Computed values

Te (Pm-3m, #221) was studied in WC, where its incompressibility equals 59 GPa. As measured, Te (hexagonal, P3121) has a bulk modulus of 23.02 GPa. Cu2ZnI4 (Fmm2) was studied in MACE-MPA-0+D3(BJ) (machine-learned potential), where its incompressibility equals 25 GPa. Rh6Zr7 (R-3m, #166) was studied in MACE-MPA-0 (machine-learned potential), where its incompressibility equals 152 GPa. Within MACE-MPA-0 (machine-learned potential), PdRhTi6 (Pm-3, #200) is found to have an incompressibility of 144 GPa. Within PET-OMat-S (machine-learned potential), ZnZrO3 (R3c) (on the lattice of ZnTiO3) is found to have an incompressibility of 258 GPa. GaB2NAs2 (P3m1, #156) was studied in r2SCAN meta-GGA, where its incompressibility equals 146 GPa. Within MACE-MPA-0 (machine-learned potential), ZrGeO4 (I4_1/amd, #141) is found to have an incompressibility of 188 GPa. When ZrGeO4 (I41/a) is measured, the bulk modulus is 238 GPa (high-pressure angle-dispersive powder X-ray diffraction). Within HISS, SnV6Sb (Pm-3, #200) is found to have an incompressibility of 205 GPa. Within MACE-MPA-0 (machine-learned potential), ZnPdNiLa2 (Imm2, #44) is found to have an incompressibility of 65 GPa. Within DFT (PBEsol), Zn3Pd12Cr (P4/mmm, #123) is found to have an incompressibility of 185 GPa. CaPuO4 (R-3m) was studied in DFT (PBEsol), where its incompressibility equals 147 GPa. Within SevenNet-0 (machine-learned potential), Zn5CrNi2O8 (P4/mmm) is found to have an incompressibility of 164 GPa. CaLi2Ge (Fm-3m, #225) was studied in r2SCAN meta-GGA, where its incompressibility equals 41 GPa. InZrNbC (P-3m1, #164) was studied in SevenNet-l3i5 (machine-learned potential), where its incompressibility equals 123 GPa. CdMgC2O6 (R-3, #148) (constrained to the MgFeC2O6 lattice) was studied in MACE-MPA-0 (machine-learned potential), where its incompressibility equals 147 GPa. Within r2SCAN+rVV10, CO2 (Cmce) is found to have an incompressibility of 12 GPa. When CO2 (I, Pa-3) is measured, the bulk modulus is 6.1 GPa. Within PET-OMat-S (machine-learned potential), Cd5Mg5SrBa (Pmmm, #47) is found to have an incompressibility of 31 GPa. TlBaO3 (Pm-3m, #221) was studied in DFT (PBEsol), where its incompressibility equals 106 GPa. Al2Co4RuCr (R-3m, #166) was studied in DFT (PBEsol), where its incompressibility equals 214 GPa. CoMn4Hf5 (P4/mmm, #123) was studied in MACE-MPA-0 (machine-learned potential), where its incompressibility equals 133 GPa. Within HSE06 hybrid DFT, GaAl2Sc2N5 (R-3m, #166) is found to have an incompressibility of 244 GPa. Within DFT (PBEsol), Si3O4 (Pbam) is found to have an incompressibility of 153 GPa. Within DFT (PBEsol), NpCs2Cl6 (Fm-3m, #225) (remark: doubtful: the differences between the cells may be largely numerical noise or rounding) is found to have an incompressibility of 10 GPa. Within HSE06 hybrid DFT, Sc2OsNi (P4/mmm) is found to have an incompressibility of 137 GPa.